Computed values

- Ga3PO7 (space group #160), under biaxial strain of +1% in the (0001) plane: GFN1-xTB (tight binding) strain energy Es 1.577 meV per atom, mean in-plane stress σ∥ (positive = tensile) 2.133 GPa
- hexagonal MnNiGe (space group #194), +3% uniaxial deformation along [1-100]: DFT-PBE net magnetic moment μ 1.01 μB/atom
- LaMn2NiIn6 (space group #59): DFT-PBE a 4.479 Å, length of lattice vector b 7.714 Å, c-axis lattice parameter 12.51 Å
- InGa4P3As2 (space group #160), +3% uniaxial deformation along [0001]: PET-OMAD-S (machine-learned potential) volume 22.5 Å³/atom
- Al3SbAs2 (space group #44): revPBE polycrystalline transverse sound velocity 3.113 km s⁻¹, elastic Debye temperature θD 345.6 K
- strontium zirconium trioxide (space group #74): DFT-PBE volume 14.2 Å³/atom; vs measured: SrZrO3 (Pnma): volume 13.79 Å³/atom (diffraction)
- TaIr3O8 (space group #65): PET-OMat-S (machine-learned potential) lowest zone-centre optic mode frequency (negative when imaginary) 118.7 1/cm
- SiS2 (space group P21/c), +1% biaxial strain in the (100) plane: PBE+D3(BJ) computed band gap 2.97 eV
- K2Na2PBr (space group #99): PET-MAD-S 1.6 (machine-learned potential) ΔEf -0.93 eV atom⁻¹
- Cs2YAgCl6 (space group Fm-3m): PET-OMat-S (machine-learned potential) volume 31.9 Å³/atom
- Al3PAs2 (space group #156): PET-MAD-S 1.6 (machine-learned potential) ΔEf -0.65 eV atom⁻¹
- Ti5RhAl10 (space group #99): DFT-PBEsol computed band gap 0.00 eV